compound & space group & theory & volume [Å³/atom] & lab value \\
\hline
InNb$_{5}$ & P4/mmm, tetragonal & r2SCAN+SOC & 18.6 & - \\
MoRu3 & P63/mmc & MS0 & 13.9 & - \\
ordered Rb$_{0.8}$K$_{0.2}$F & I4/mmm, tetragonal & r2SCAN+SOC & 21.7 & - \\
InBi$_{3}$Se$_{6}$ & Cmc2$_{1}$, orthorhombic & DFT-r2SCAN & 29.1 & - \\
AgCoTi$_{4}$ & P4/mmm, tetragonal & DFT-PBEsol & 15.2 & - \\
ordered Cd$_{0.6}$Zn$_{0.4}$S & Cm, monoclinic & DFT-r2SCAN & 22.9 & - \\
Sc$_{4}$YGd$_{3}$O$_{12}$ & Pm, monoclinic & DFT-r2SCAN & 12.4 & - \\
rocksalt ZnO & Fm$\bar{3}$m, cubic & SevenNet-l3i5 (machine-learned potential) & 10.2 & ZnO (P63mc): volume 11.90 Å³/atom (293 K, diffraction) \\
WTa$_{2}$ & I4/mmm, tetragonal & DFT-PBEsol & 16.9 & - \\
AuTa$_{5}$ & Cmmm, orthorhombic & HSEsol & 17.4 & - \\
Al5InSb6 & P31m & PBEsol0 & 29.4 & - \\
InBiO$_{3}$ & R3c, rhombohedral & DFT-HSE06 & 14.6 & InBiO3 (Pna21): volume 13.99 Å³/atom (diffraction) \\
vacancy-ordered double perovskite SnRb$_{2}$Cl$_{6}$ & - & PET-OMat-S+D3(BJ) (machine-learned potential) & 29.1 & volume 28.94 Å³/atom (diffraction) \\
ordered CsK$_{0.5}$Rb$_{0.5}$Te$_{0.5}$Se$_{2.5}$ & Cm, monoclinic & DFT-HSE06 & 37.4 & - \\
VCoGe & Pnma & PET-OMAD-S (machine-learned potential) & 12.4 & - \\
VTaGe & Pnma, orthorhombic & MACE-MPA-0 (machine-learned potential) & 15.1 & - \\